First-principles data

r2SCAN0 run on wolframite-type magnesium molybdate finished: calculated direct gap E_g^dir = 5.16 eV [experimental value: MgMoO4 (C2/m): optical gap 4.97 eV (the energy at which the edge's Urbach tails converge, from 100 to 500 K, by optical absorption, on a single crystal)]